Simulation summary

[HSE06@PBE] Ge₂As₂Te₅ (P3̄m1), at 1 GPa: theoretical Eg (direct) = 0.468 eV
[PET-OMat-S (machine-learned potential)] La₂FeCoSi₂ (P4̄m2): atomic volume = 19.9 Å^3/atom
[SevenNet-0 (machine-learned potential)] CuMn2O3 (I4/mmm): bulk modulus B0 = 141 GPa
[PBE] Si₂CGe (P3m1): D(E) averaged from about 0.2 eV below to about 0.2 eV above EF = 0.188 states/eV per atom
[LDA] LuBiAl₂O₆ (P4/mmm): theoretical Eg (direct) = 2.848 eV
[r2SCAN+rVV10] GeTiO3, sheet: me* = 5.51 m0
[optB88-vdW] IrPdGe2 (Pmc21): D(E) averaged from about 0.2 eV below to about 0.2 eV above EF = 0.201 states/eV per atom
[LDA] LiAgO (P4̄2m) (remark: doubtful: it includes the strain energy of another functional's geometry): E_form = -1.01 eV per atom
[PBEsol] InGaS₃ (R32): hole effective mass (harmonic mean over directions) = 0.623 m0
[RPBE] BaSrHf₂O₆ (Pm), on the lattice of BaSrTi2O6: theoretical Eg (direct) = 3.795 eV
[PBEsol] wurtzite GaN (P6₃mc), +1.5% biaxial strain in the (0001) plane: theoretical bandgap energy = 1.50 eV [lab value: unstrained GaN (P63mc): band gap 3.34 eV]
[LDA] Ge₂SSe (Pmn2₁): me* = 0.20 m0
[LDA] WMoSe₂Te₂ (P3m1), +2.25% biaxial strain in the (0001) plane, other dimensions held: theoretical Eg (direct) = 0.310 eV
[PBE] CoPtCu₂Al₈ (C222): E_form = -0.36 eV per atom
[PBEsol] SrHfSe3 (P4mm): calculated density = 5.975 g/cc, avg. NN distance rNN = 2.671 angstrom, unit-cell parameter a = 5.149 angstrom, c lattice constant = 5.274 angstrom, average distance from the Se site to its 2 nearest neighbors = 2.609 angstrom
[PBE+D3(BJ)] LiAuI₄ (P2₁/c), +0.5% biaxial strain in the (001) plane (remark: doubtful): hole effective mass (harmonic mean over directions) = 1.003 m0
[r2SCAN] Y₂ScGaN₄ (R3̄m): theoretical Eg (direct) = 1.819 eV
[PET-OMAD-S (machine-learned potential)] bcc Ca: atomic volume = 40.1 Å^3/atom [lab value: Ca (Fm-3m): volume 43.63 Å³/atom (299 K, diffraction)]
[PBEsol] ZrMoN₂ (P3̄m1), -1.5% biaxial strain in the (11-20) plane: D(E) averaged from about 0.2 eV below to about 0.2 eV above EF = 0.333 states/eV per atom, strain-induced change in total energy = 10.08 meV/atom, average in-plane normal stress (+ tensile, − compressive) = -9.999 GPa
[GW (G0W0 from PBE)] Li₃SrInTe₄ (P4̄3m): theoretical Eg (direct) = 2.059 eV
[PBEsol] Co₂GeSi (P2₁/m): calculated density = 7.517 g/cc, avg. NN distance rNN = 2.286 angstrom, unit-cell parameter a = 5.337 angstrom, lattice constant b = 3.002 angstrom, c lattice constant = 6.027 angstrom, lattice angle β of the conventional cell = 90.18 °
[PBEsol] FeNbAs₂Cl₂ (P6̄m2), spins alternating (0001) planes: D(E) averaged from about 0.4 eV below to about 0.4 eV above EF = 0.540 states/eV per atom, highest spin moment of any atom = 0.346 Bohr magnetons
[LDA] CoNi₃ (R3̄m) (remark: doubtful: it includes the strain energy of another functional's geometry): E_form = 0.01 eV per atom
[PBEsol] β-TaRu: atomic volume = 15.5 Å^3/atom [lab value: volume 16.19 Å³/atom (diffraction)]